Calculated properties

We ran HSE06 on Li2GeF6 (P42/mnm) and found that its magnetic moment per atom is 0.0 Bohr magnetons per atom.
When Ca4Fe9O17 (C2) is calculated with r2SCAN, the density is 4.45 g cm⁻³, the formation energy ΔEcp relative to the most competing phases is 15 meV/atom, the cohesive energy Ec is 5.39 eV atom⁻¹ and the DOS(EF) is 0.18 per eV per atom.
When a (331)-oriented surface of YbAu2In (Fm-3m) is calculated with PBEsol, the specific surface energy is 1.0 J/m^2.
When a (10-12)-oriented surface of LaAuZnP2 (P3m1) is calculated with r2SCAN, the specific surface energy is 0.6 J/m^2.
We ran r2SCAN on LaPN2 (C2/c) and found that its density is 4.70 g cm⁻³, its formation energy ΔEcp relative to the most competing phases is 199 meV/atom and its cohesive energy Ec is 5.39 eV atom⁻¹.
When Al31Ge16BiS16 (P2) is calculated with an optimally tuned hybrid with spin-orbit coupling, the calculated bandgap energy is 1.5 eV.
When Sc3BO6 (Cmc21) is calculated with r2SCAN, the cell volume per atom is 10 A^3/atom.
When GdUTe6 (Amm2) is calculated with r2SCAN+rVV10, the particle elongation (Gibbs–Wulff construction) is 1.04, the particle flatness (Wulff model) is 2.95, the percentage area of the main crystallographic form in the equilibrium habit is 57 %, the weighted surface energy of the Wulff shape is 0.36 J/m^2 and the formation energy ΔEf for a 5 nm crystallite is -0.849 eV atom⁻¹.
When Ti3O5 (Cmcm) is calculated with r2SCAN, the shear modulus μ is 68 GPa and the E is 183 GPa.
When Ir16Si15Sb (Cm) is calculated with r2SCAN, the K0 is 220 GPa.
When ErIrSi (Pnma) is calculated with r2SCAN, the shear modulus μ is 85 GPa and the E is 218 GPa.
When the (10-11) surface of HfBe2 (P6/mmm) is calculated with r2SCAN (remark: on (10−11), O next to Hf, H to Be and Hf), the dissociation barrier of adsorbed H2O (r2SCAN) is 0.35 eV, the r²SCAN co-adsorption energy of adjacent H2O fragments is -2.45 eV and the ETS for H2O dissociation in r2SCAN is -0.765 eV.
When Li3MnCr2O6 (P-1) is calculated with HSE06, the calculated direct gap Eg^dir is 3.52 eV.
When sarcopside-type Ni3(PO4)2 is calculated with r2SCAN+U, the cell volume per atom is 11 A^3/atom. Experiment gives it a volume of 10.65 Å³/atom (diffraction).
We ran r2SCAN on Fe3Co2 (I4/mmm) and found that its shear modulus μ is 107 GPa and its E is 272 GPa.
When Ag16Cd7MnSi8O32 (P1) is calculated with r2SCAN (remark: the magnetic order is undecided), the maximum magnetic moment on an individual atom is 3.95 μ_B, the μ0M is 0.07 T and the energetic preference for ferromagnetism over the lowest-lying alternative ordering is 0.0 meV per magnetic atom.
When dolomite-type MgCd(CO3)2 is calculated with r2SCAN+rVV10, the cell volume per atom is 10 A^3/atom. Experiment gives it a volume of 10.30 Å³/atom (diffraction).
We ran r2SCAN on YNbRu2 (P4/mmm) and found that its shear modulus μ is 69 GPa and its E is 183 GPa.
We ran the study of adsorption in BEEF-vdW (on RPBE's structures) on a (211)-oriented surface of W2Si (I4/mcm) (slab: large) and found that its BEEF-vdW ensemble uncertainty in the H adsorption energy is 0.07 eV.
When a (100)-oriented surface of LiSc4Pt3 (I4/mmm) is calculated with r2SCAN, the specific surface energy is 1.4 J/m^2.
When a (010)-oriented surface of CaRuSn2 (Cmcm) is calculated with RPBE, the H adsorption energy (RPBE) is -0.084 eV.
When a neutral vacant Ca site (VCa) in Ca2Ir2Al (C2/c) is calculated with r2SCAN, the vacancy-induced change in total magnetic moment is 0.00 μ_B.
We ran r2SCAN on orthorhombic ZnGeN2 (Pna21) (without spin polarization) and found that its formation energy from the elements is -0.3 eV atom⁻¹.
We ran LDA on Sc4HfN4 (I4/m) and found that its surface energy γ of the lowest-energy face in its most stable termination is 1.55 J/m^2 and its work function ϕ of the energetically favoured termination of the easiest-to-form crystal face is 3.00 eV.